First-principles data

Q: What does PET-OMat-S (machine-learned potential) give for atokite (SnPd3) (remark: without LO-TO splitting)?
A: The highest zone-center phonon is 190 cm-1.

Task: estimate the DFT-r2SCAN result for CdSnS2 (cadmium tin sulfide) in C2/m, monoclinic (-2.4% biaxial strain in the (001) plane).
Answer: lowest optical phonon at the zone centre (negative if imaginary) -38.11 cm⁻¹

Task: estimate the rVV10 result for MgOBr in C2/m, monoclinic.
Answer: lowest optical phonon at the zone centre (negative if imaginary) -222.0 cm⁻¹

Q: What does DFT-HSE06 give for CdHgZn5Se7 (cadmium mercury zinc selenide) in R3m, rhombohedral?
A: The volume is 25 Å³/atom.

Q: What does r²SCAN+SOC give for Nb2TiMo intermetallic in C2/m, monoclinic?
A: The volume is 17 Å³/atom.

Q: What does rVV10 give for AlAsSiSe in P3m1, trigonal?
A: The formation energy is -0.4 eV/atom.

Q: What does DFT-PBEsol give for Rh2CuGa intermetallic in Fm-3m, cubic?
A: The theoretical band gap is 0.0 eV.

Task: estimate the rigid-ion Morse (force field) result for ilmenite-type SnMgO3.
Answer: lowest optical phonon at the zone centre (negative if imaginary) 166.2 cm⁻¹

Task: estimate the DFT-r2SCAN result for Pt2CoNi in C2/m.
Answer: magnetic moment 0.9 μB/atom

Q: What does DFT-PBEsol give for Ca4SnPbTe6 (calcium tin lead telluride) in C2/m, monoclinic?
A: The hole mass (harmonic mean over directions) is 0.195 m_e, the shear modulus (Hill average) is 24.11 GPa, the Young's modulus (Hill average) is 60.74 GPa, the highest zone-centre vibration of the computed cell is 191.9 cm⁻¹, the energy of mixing from Ca2SnTe3 and Ca2PbTe3 in the Immm structure is 0.024 meV/atom and the Poisson's ratio (Hill average) is 0.260.

Task: estimate the MS-PBEl result for LaCu in P63/mmc.
Answer: volume 25 Å³/atom

Task: estimate the r²SCAN+rVV10 result for Ba3In4O9 (barium indium oxide) in R-3, rhombohedral.
Answer: volume 15 Å³/atom

Q: What does LDA (VWN) give for MnRhPtAu intermetallic in Pmmm, orthorhombic?
A: The density of states within about 0.4 eV of the Fermi level is 1.008 states/eV per atom and the largest spin moment on one atom is 3.663 μB.

Task: estimate the DFT-HSE06 result for LaAg2Al2 intermetallic in I4/mmm, tetragonal (+1.5% biaxial strain in the (110) plane, other dimensions held).
Answer: density of states within about 0.2 eV of the Fermi level 0.467 states/eV per atom, energy relative to the unstrained cell 5.216 meV/atom and mean in-plane stress, positive in tension 2.422 GPa

Q: What does PET-MAD-S 1.6 (machine-learned potential) give for Ga2SbTe3Se in Cm, monoclinic?
A: The volume is 32 Å³/atom.

Q: What does DFT-r2SCAN give for Mn2B (manganese boride) in I4/mcm, tetragonal?
A: The volume is 9 Å³/atom.
Experiment gives it a volume of 9.29 Å³/atom (diffraction).

Task: estimate the DFT-r2SCAN result for AlGa2InSb2As2 in Cm, monoclinic.
Answer: volume 27 Å³/atom

Task: estimate the DFT-PBEsol result for Sr2PtZn in R3m.
Answer: resistivity at 300 K 17 μΩ cm

Q: What does DFT-PBEsol give for Rb4SeTe in P4/mmm (on the lattice of K4SeTe)?
A: The theoretical band gap is 2.0 eV.

Task: estimate the DFT (LDA) result for CaLiBN2 in I-4m2, tetragonal.
Answer: formation energy -1.2 eV/atom

Task: estimate the B3LYP result for CN6O in Pnma, orthorhombic (at 2 GPa).
Answer: theoretical smallest direct gap 5.110 eV

Q: What does MACE-MPA-0 (machine-learned potential) give for Ba2SiGe in Amm2, orthorhombic?
A: The bulk modulus is 30 GPa.

Q: What does DFT-HSE06 give for Mg2OS in Pmmn, orthorhombic (+1.6% biaxial strain in the (001) plane, other dimensions held)?
A: The theoretical smallest direct gap is 4.215 eV.

Q: What does DFT-PBEsol give for MgTiPt2 intermetallic in P4/mmm, tetragonal (remark: doubtful)?
A: The mean Fermi velocity is 4.094 10⁵ m/s.